| formula | space group | system | functional | remark | cell volume per atom [Å^3/atom] | measured |
|---|---|---|---|---|---|---|
| orthorhombic AsPSr3 | No. 59 | - | r²SCAN | - | 32.3 | - |
| cubic CO | No. 198 | - | r²SCAN+rVV10 | - | 19.2 | - |
| PbNbP2O8 | C2/m | - | SevenNet-0 (machine-learned potential) | - | 14.5 | - |
| rhombohedral GaInS2 | No. 160 | biaxially strained by -1% in the (0001) plane | rev-vdW-DF2 | - | 23.9 | - |
| tetragonal RhTa | No. 123 | - | PET-OMAD-S (machine-learned potential) | - | 15.4 | - |
| orthorhombic N2OSi2 | No. 36 | - | MS-PBEl | - | 12.1 | volume 11.70 Å³/atom (diffraction) |
| rhombohedral KNaSe | No. 166 | - | MACE-MPA-0 (machine-learned potential) | - | 35.3 | KNaSe (Pnma): volume 28.00 Å³/atom (diffraction) |
| rhombohedral Ba2CsI6Tl | No. 146 | - | GGA-PBEsol | - | 52.4 | - |
| monoclinic Cd3N2 | No. 12 | - | HSEsol | - | 14.6 | - |
| orthorhombic Cr2Ni3P3Pd | No. 38 | - | r²SCAN | - | 12.0 | - |
| tetragonal CoRuTa4 | No. 97 | - | r²SCAN | - | 16.2 | - |
| Mg2BeHgZn2Te3S3 | P1 | - | GGA-PBEsol | - | 24.4 | - |
| trigonal BiSe3Si | No. 162 | - | HSE06+D3(BJ) | - | 25.8 | - |
| CsRb2InBr4 | P2/m | - | r²SCAN | - | 42.1 | - |
| cubic AlSc2Tl | No. 225 | - | LDA | - | 20.0 | - |
| tetragonal HfMn3P2 | No. 107 | - | r²SCAN | - | 13.7 | - |
| tetragonal LaO8V2Y | No. 119 | - | r²SCAN | - | 14.2 | - |
| VMo5Al2 | P-4m2 | - | SOGGA11 | - | 15.0 | - |
| cubic AgAuMgZr | No. 216 | - | LDA | - | 17.8 | - |
| InGa2BAs4 | R3m | - | GGA-PBEsol | - | 21.7 | - |
| Ta2Pd | I4/mcm | - | optB86b-vdW | - | 17.3 | - |
| SrCaAg2 | Fm-3m | - | r²SCAN+SOC | - | 27.4 | - |
| MgZn2S3 | I-4m2 | - | GGA-PBEsol | - | 20.3 | - |
| hexagonal ScZn6Zr | No. 187 | - | GGA-PBEsol | - | 15.7 | - |
| trigonal BaCu2Ge2Sc | No. 164 | - | LDA | - | 19.5 | - |
| Ga5AlN2P4 | P3m1 | +0.8% biaxial strain in the (11-20) plane | PET-OMat-S+D3(BJ) (machine-learned potential) | - | 17.4 | - |
| monoclinic HfSi6TiW | No. 3 | - | PET-OMAD-S (machine-learned potential) | - | 14.2 | - |
| hexagonal AsLaNi | No. 194 | - | SevenNet-l3i5 (machine-learned potential) | - | 20.8 | - |
| TiMo3Ru4 | P-6m2 | - | OFR2 | - | 14.4 | - |
| tetragonal AuBaGe2In | No. 119 | - | SCAN+rVV10 | - | 23.6 | - |
| trigonal BaSi2 | - | -2.4% strain applied along the [11-20] axis | LDA | - | 23.8 | unstrained BaSi2 (P-3m1): volume 25.20 Å³/atom (diffraction) |
| orthorhombic O4TaV | No. 22 | - | r²SCAN+rVV10 | not the ground state | 12.0 | - |